{"formula": "FeBiO3", "sg": "Pm-3m", "xc": "LDA", "magnetic moment per atom [μB per atom]": 0.60, "expt.": "FeBiO3 (perovskite): saturation moment per atom 0.01 μB (in a saturating field, 5 K, weak ferromagnetism of canted antiferromagnet, epitaxial film, SQUID magnetometry)"}
{"formula": "monoclinic Ni3PtGe2Si2", "sg": "#6", "xc": "PBE", "near-Fermi-level density of states (DOS, window half-width ≈ 0.2 eV) [states/eV per atom]": 0.292}
{"formula": "trigonal In2NAs", "sg": "#156", "xc": "PBEsol", "remark": "doubtful", "⟨vF⟩ [10⁵ m/s]": 3.579}
{"formula": "rhombohedral SiC", "sg": "#166", "case": "ε_[11-20] = +1.6%, uniaxial", "xc": "PBE", "volume [A^3/atom]": 11.2, "expt.": "unstrained SiC (51-layer polytype, R3m): volume 10.34 Å³/atom (diffraction)"}
{"formula": "monoclinic AlGaIn2As4", "sg": "#6", "case": "biaxially strained by -3% in the (100) plane", "xc": "PBEsol", "theoretical band-gap energy [eV]": 0.00}
{"formula": "orthorhombic LiNa5S6", "sg": "#38", "case": "at 2 gigapascals", "xc": "PBE", "distance from sodium to the furthest atom in its first coordination sphere [Å]": 2.888, "(V − V0)/V0 [%]": -6.232}
{"formula": "lithiophilite (MnLiPO4)", "case": "ε_[001] = -3%, uniaxial", "xc": "PBEsol", "remark": "not the ground state", "unit cell dimension a [Å]": 10.49, "cell parameter along the b axis [Å]": 6.110, "cell length c [Å]": 4.578, "density [g/cm^3]": 3.552, "average nearest-neighbor distance [Å]": 1.703, "shortest O–neighbor distance in the first coordination shell [Å]": 1.529, "expt.": "MnLiPO4 (olivine, Pnma): a = 10.456 Å (powder XRD, on the paper's own axes); unstrained MnLiPO4 (lithiophilite, Pnma): density 3.34 g/cm³ (printed as specific gravity)"}
{"formula": "SnS2", "sg": "I-42d", "xc": "PET-OMAD-S+D3(BJ) (machine-learned potential)", "ΔE (vs. P63mc phase) [meV per atom]": 159.8}
{"formula": "monoclinic AlGaSe3", "sg": "#12", "case": "at 1 gigapascals", "xc": "HSE06@PBE", "theoretical band-gap energy [eV]": 1.00}
{"formula": "hexagonal Al5Ta", "sg": "#182", "xc": "r2SCAN", "remark": "doubtful", "near-Fermi-level density of states (DOS, window half-width ≈ 0.4 eV) [states/eV per atom]": 0.427}
{"formula": "monoclinic Cd2Zn3MgO6", "sg": "#8", "case": "+2% equibiaxial strain in (100), other strain components zero", "xc": "PBE", "electron effective mass [m₀]": 0.12}
{"formula": "rhombohedral ZrSc2PbO6", "sg": "#155", "xc": "TPSS", "formation energy per atom [eV per atom]": -2.89}
{"formula": "WTe2", "case": "2D sheet", "xc": "SCAN", "electron affinity [eV]": 3.60}
{"formula": "tetragonal RuNi", "sg": "#123", "case": "at the lattice parameters of NiFe", "xc": "WC", "near-Fermi-level density of states (DOS, window half-width ≈ 0.2 eV) [states/eV per atom]": 1.249, "⟨vF⟩ [10⁵ m/s]": 3.955, "largest atomic spin magnetic moment [Bohr magnetons]": 0.000}
{"formula": "HfSi2N4", "sg": "R3m", "xc": "HSE06@PBE", "theoretical direct band gap [eV]": 3.543}
{"formula": "monoclinic Au5In3O4", "sg": "#12", "xc": "PBE", "volume [A^3/atom]": 20.0}
{"formula": "AsVSe4", "case": "2D sheet", "xc": "PBEsol", "average nearest-neighbor distance [Å]": 2.466, "thickness excluding van der Waals radii [Å]": 3.246, "unit cell dimension a [Å]": 3.274, "cell parameter along the b axis [Å]": 6.245, "mean V-site bond distance (CN = 6) [Å]": 2.462}
{"formula": "tetragonal SiS2", "xc": "PET-OMAD-S (machine-learned potential)", "remark": "without LO-TO splitting", "ω_max(Γ) [cm-1]": 538, "expt.": "SiS2 (bulk chain structure of edge-sharing tetrahedra, Ibam): highest zone-centre phonon 630 cm⁻¹ (Raman)"}
{"formula": "CrCoSb4", "sg": "P2/m", "xc": "PBEsol", "DOS(EF) [states/eV per atom]": 0.421, "DOS spin polarization near EF [%]": -49.61, "largest atomic spin magnetic moment [Bohr magnetons]": 1.897}
{"formula": "tetragonal CdSnCaO3", "sg": "#99", "case": "at the lattice parameters of CaSnZnO3", "xc": "r2SCAN", "near-Fermi-level density of states (DOS, window half-width ≈ 0.4 eV) [states/eV per atom]": 0.076}
{"formula": "rhombohedral BiSbSe3", "sg": "#160", "xc": "PBE+D3(BJ)", "elastic stiffness coefficient c44 [GPa]": 29.71, "Poisson's ratio (Hill)": 0.240}
{"formula": "rhombohedral AgNi", "sg": "#166", "xc": "PBEsol", "remark": "without LO-TO splitting", "ω_max(Γ) [cm-1]": 264}
{"formula": "tetragonal GaAgSeTe", "sg": "#123", "xc": "RPBE", "near-Fermi-level density of states (DOS, window half-width ≈ 0.2 eV) [states/eV per atom]": 0.433, "⟨vF⟩ [10⁵ m/s]": 7.907}
{"formula": "cubic ZrBaO3", "sg": "#221", "case": "P4mm symmetry prior to optimization", "xc": "LDA", "remark": "doubtful: it includes the strain energy of another functional's geometry", "formation energy per atom [eV per atom]": -3.82, "expt.": "formation enthalpy -423.2 kcal/mol (298 K)"}
{"formula": "Ag2Ni3Sn2", "sg": "C2/m", "xc": "PBEsol", "shortest Ni–neighbor distance in the first coordination shell [Å]": 2.516, "distance from nickel to the furthest atom in its first coordination sphere [Å]": 2.677}
{"formula": "Ni12HgAl3", "sg": "P4/mmm", "xc": "PBEsol", "near-Fermi-level density of states (DOS, window half-width ≈ 0.4 eV) [states/eV per atom]": 0.977, "DOS spin polarization near EF [%]": -34.96, "largest atomic spin magnetic moment [Bohr magnetons]": 0.324}
{"formula": "TiNbO4", "sg": "P-4m2", "case": "on the lattice of TiGeO4", "xc": "PBE", "magnetic moment per atom [μB per atom]": 0.17}
{"formula": "rhombohedral HgGeO3", "sg": "#155", "case": "at 12 gigapascals", "xc": "LDA", "remark": "doubtful", "near-Fermi-level density of states (DOS, window half-width ≈ 0.2 eV) [states/eV per atom]": 0.022}
{"formula": "monoclinic TaYO4", "sg": "#4", "case": "biaxially strained by +0.5% in the (010) plane", "xc": "HSE06@PBE", "theoretical band-gap energy [eV]": 5.07, "expt.": "unstrained TaYO4 (phase not stated): optical gap 5.2 eV (luminescence excitation spectrum)"}
{"formula": "monoclinic Zr3Hf3CN5", "sg": "#8", "xc": "PBE", "theoretical band-gap energy [eV]": 0.00}
{"formula": "Bi2OSe2", "case": "2D sheet, at the lattice parameters of Bi2OS2", "xc": "HSE06@PBE", "electron affinity [eV]": 3.92}
{"formula": "orthorhombic Al2MoTi", "sg": "#47", "case": "at 3 gigapascals", "xc": "AM05", "theoretical band-gap energy [eV]": 0.00}